Calculated properties

## PbCuAsS3 in Pmn21
r2SCAN+rVV10 results
atomic volume: 22 Å^3/atom
measured: volume = 22.44 Å³/atom (diffraction)

## Sr<sub>2</sub>Zr<sub>7</sub>O<sub>16</sub> in R-3, No. 148, Se interstitial
the study of a defect (r2SCAN, against HSE06's band edges) results
E<sub>form</sub> (mid-gap Fermi level, growth conditions favoring the defect): 4.98 eV
interstitial E<sub>f</sub> at E<sub>F</sub> = E<sub>g</sub>/2 (elemental chemical potential): 4.98 eV

## FeCo<sub>4</sub>Ni<sub>7</sub> in P-1, No. 2
r²SCAN results
ΔE<sub>f</sub>: 0.0 eV atom⁻¹

## GdPdIn in Pnma, (210) surface
r²SCAN results
workfunction: 3.6 eV

## YVB<sub>4</sub> in Pbam, No. 55
r2SCAN+rVV10 results
magnetic moment: 0.0 μB/atom

## Ba3SnN in P63/mmc, neutral N vacancy, N-rich
r²SCAN results
energy of formation: 0.4 eV

## Cu3SbSe3 in Pnma
r²SCAN results
shear modulus G: 22 GPa
elastic modulus: 58 GPa

## SrS2 in I4/mcm
r2SCAN+rVV10 results
highest hole effective mass in any crystal direction: 2.37 m_e
separation ΔE between the top valence band and the next lower band at the hole band edge: 1.22 eV
minimum energy spacing between the highest and second-highest valence bands near the band edge: 1.11 eV
depth of the highest opposite-spin valence state below the valence band maximum: 0.00 eV

## BaMg<sub>7</sub>Zn<sub>24</sub>O<sub>32</sub> in P1, No. 1
r2SCANh results
calculated band gap including spin-orbit coupling: 2.74 eV
mass density: 5.16 g/cm³
energy above the lowest-energy combination of other phases: 48 meV atom⁻¹

## antiferrodistortive strontium titanate(112)
r²SCAN results
specific surface energy: 1.3 J/m²

## lithium tetrabromopalladate(II) in C2/m, No. 12
HSE results
calculated min. direct gap: 2.19 eV

## Ti2SnC MAX phase in P63/mmc, (0001) surface
r²SCAN results
specific surface energy: 1.8 J/m²

## Fe2SiO4 in Pnma
r2SCAN+rVV10 results
largest atom-resolved magnetic moment: 3.41 μ_B
spontaneous magnetization: 0.00 T
energy advantage of parallel spin alignment over the best alternative arrangement: -25 meV per magnetic atom
measured: ordered moment = 3.9 μB (olivine, for Fe, Fe II site, neutron diffraction)

## cubic zinc nitride, Fe interstitial
r²SCAN results
remark: may include the filling of a band, with the framework broken
E<sub>bind</sub> (single Fe interstitial): -2.87 eV

## Zr<sub>8</sub>CO<sub>3</sub> in C2/m, No. 12
r²SCAN results
bulk modulus K: 161 GPa

## Na<sub>5</sub>GeAs<sub>3</sub> in P2<sub>1</sub>/c, No. 14
r²SCAN results
ΔE<sub>f</sub>: -0.5 eV atom⁻¹

## Ga<sub>16</sub>Ge<sub>7</sub>CS<sub>8</sub>(114) in I-4, No. 82
r²SCAN results
specific surface energy: 0.7 J/m²

## ZrSeS in P2<sub>1</sub>/m, No. 11
HSE results
calculated energy band gap: 1.3 eV
measured: ZrSeS (alloy, P-3m1): band gap = 1.32 eV (optical absorption)

## VPd3 in Pm-3m
r²SCAN results
ΔE<sub>f</sub>: -0.3 eV atom⁻¹

## NaAgCl<sub>4</sub> in P2<sub>1</sub>/c, No. 14
DD-RSH-CAM with spin-orbit coupling results
calculated energy band gap: 2.7 eV

## Pr<sub>3</sub>ScCo<sub>8</sub>As<sub>8</sub> in P4/mmm, No. 123
r²SCAN results
bulk modulus K: 112 GPa

## Li<sub>2</sub>LaGe<sub>2</sub> in I4/mmm, No. 139
r²SCAN results
mass density: 4.81 g/cm³
energy above the lowest-energy combination of other phases: 8 meV atom⁻¹
cohesive energy per atom: 3.65 eV atom⁻¹
density of states at the Fermi energy: 0.27 per eV per atom

## Sb<sub>3</sub>AsTe<sub>6</sub> in R3m, No. 160
r2SCANh results
calculated min. direct gap: 0.67 eV
mass density: 6.13 g/cm³
energy above the lowest-energy combination of other phases: 20 meV atom⁻¹

## hexagonal Sb2Te in P-3m1
rev-vdW-DF2 results
atomic volume: 32 Å^3/atom